First-principles data

compound  symmetry  system  theory  remark  result  experiment
hexagonal ReB2  -  -  AM05  -  density of states within about 0.4 eV of the Fermi energy 0.219 states/eV per atom  -
cubic ordered In0.75Ga0.25Sb  P-43m, No. 215  -  GGA-PBE  -  cell volume per atom 34.8 Å³/atom  -
monoclinic ordered Mg0.5Zn0.5O  Cm, No. 8  -  GGA-PBE  -  a-axis lattice constant 11.92 Å; lattice parameter b 3.302 Å; cell parameter along the c axis 7.717 Å; lattice parameter β (conventional cell) 104.0 deg  -
Sc3Al2N5  C2/m  (110) surface, 11.6 Å film  GGA-PBE  -  E_vac − E_CBM 3.95 eV  -
rhombohedral TiCrCl6  R3, No. 146  -  DFT-LDA  doubtful: it includes the strain energy of another functional's geometry  formation energy -1.60 eV per atom  -
trigonal Al2NP  P3m1, No. 156  -  GGA-PBEsol  doubtful  second-order elastic constant C44 48.47 GPa; Poisson's ratio ν_H in the Hill approximation 0.299; H_V (empirical estimate) 8.211 GPa  -
trigonal LaAl2Ge2  P-3m1, No. 164  In on the Ge site, substituted fraction x = 1/12  PET-OMat-S (machine-learned potential)  -  ΔE_sub 1.08 eV  -
orthorhombic IrCuAl2  Pmmm, No. 47  Si on the Al site, -3% equibiaxial strain parallel to (100), Si doping level 6.25%  GGA-PBE  -  a-axis lattice constant 2.907 Å; lattice parameter b 3.189 Å; cell parameter along the c axis 5.851 Å; average of the 14 shortest interatomic distances from the doping site 2.766 Å; change in average atomic volume 0.980 %  -
SnSi2Ge3  P3m1  -  r²SCAN  -  a-axis lattice constant 4.052 Å; cell parameter along the c axis 9.972 Å  -
Al5PAs4  Cm  Ge substituting for Al (site 1 of 5), 1 in 15  HSE  -  theoretical largest E_g near the Fermi energy 1.457 eV; theoretical energy separation between the highest filled and lowest empty states 0.000 eV  -
monoclinic PtCu3(100) slab  P2/m, No. 10  4.2 Å slab  GGA-PBEsol  -  electron work function 5.19 eV  -
monoclinic Sn2PbGe5Te2Se6  Cm, No. 8  -  r2SCAN+rVV10  doubtful: it includes the strain energy of another functional's geometry  formation energy -0.23 eV per atom  -
monoclinic ordered Ge0.5Si2.5N4  Pm, No. 6  -  HSE  -  theoretical largest E_g near the Fermi energy 5.504 eV; theoretical energy separation between the highest filled and lowest empty states 5.504 eV  -
monoclinic Cs3P2Br7Cl2  Cm, No. 8  -  r²SCAN  -  ρ 3.844 g/cm³; average distance from each atom to its closest neighbor 2.702 Å; a-axis lattice constant 13.21 Å; lattice parameter b 7.670 Å; cell parameter along the c axis 9.302 Å; lattice parameter β (conventional cell) 90.36 deg  -
rhombohedral ordered SnS1.25Se0.75  R3m, No. 160  neutral Sn monovacancy (next to 3 S and 3 Se), 24-atom supercell  revPBE+D3(BJ)  doubtful: the moment doesn't fit the electron count, so bands are partly filled on this k-mesh  theoretical energy separation between the highest filled and lowest empty states 0.000 eV  -
orthorhombic LaAlO3  Cmcm, No. 63  neutral Al monovacancy (site 1 of 2), 30-atom supercell  GGA-PBEsol  -  avg. 1NN radial relaxation around the defect (+ outward, − inward) 0.059 Å; largest displacement magnitude among host-lattice atoms 0.174 Å  -
trigonal W2ReO9  P-3m1, No. 164  Ta on the W site, 25% Ta doping  GGA-PBE  -  density of states within about 0.4 eV of the Fermi energy 0.111 states/eV per atom  -
monoclinic CsRb3As4O8  Pm, No. 6  -  MACE-MPA-0+D3(BJ) (machine-learned potential)  -  cell volume per atom 20.4 Å³/atom  -
cubic SrF2  -  In on the Sr site, substituted fraction x = 1/8  GGA-PBEsol  -  a-axis lattice constant 5.741 Å; average of the 8 shortest interatomic distances from the doping site 2.459 Å; change in average atomic volume -0.766 %  -
trigonal IrAsI  P3m1, No. 156  free-standing 2D crystal, 1L  optB88-vdW  doubtful  electron work function 4.50 eV  -
tetragonal BeCdSn2P4  I-4, No. 82  -  r²SCAN  -  formation energy -0.21 eV per atom  -
rock salt ZrN  -  Nb on the Zr site, substituted fraction x = 1/16  GGA-PBEsol  -  ΔE_sub 1.52 eV  -
cubic Fe9Co7  Pm-3m, No. 221  Al on the Co site (site 3 of 3), substituted fraction x = 1/14  GGA-PBE  -  ΔE_sub -0.28 eV  -
trigonal CdCl2  P-3m1, No. 164  -  PBE0  -  theoretical band gap 5.65 eV  CdCl2 (phase not stated): band gap = 6.7 eV (35 K, approximate, onset of interband transition above exciton peak, reflectance)
PtCdPb  -  slab model of the (110) surface, ~9 Å thick, outermost Cd replaced by Li  GGA-PBEsol  doubtful  density of states within about 0.2 eV of the Fermi energy 0.504 states/eV per atom  -
Al3InGa2Sb6  P1  -  r²SCAN  -  electron band mass 0.16 m_0  -
rock-salt ZrC  Fm-3m  -  MACE-MPA-0 (machine-learned potential)  -  cell volume per atom 13.2 Å³/atom  volume = 12.98 Å³/atom (298 K, diffraction)
CuPt-ordered In0.5Ga0.5Sb(11-20) slab  R3m, No. 160  6.7 Å slab  GGA-PBE  doubtful: it includes the strain energy of another functional's geometry  γ_surf 0.41 J m-2  -
CuAu-ordered Ga2AsP  P-4m2  -  PET-OMAD-S (machine-learned potential)  -  Debye temperature (elastic) 349.2 K  -
rhombohedral LaYScAlO6  R3, No. 146  -  vdW-DF-C09  -  cell volume per atom 11.7 Å³/atom  -
GaAlN2  Pm  -  GGA-PBEsol  -  a-axis lattice constant 5.067 Å; lattice parameter b 2.925 Å; cell parameter along the c axis 7.168 Å  -
orthorhombic ordered InSe0.5S0.5(100) slab  Pmn2_1, No. 31  6.1 Å slab  GGA-PBEsol  -  E_vac − E_CBM 4.75 eV  -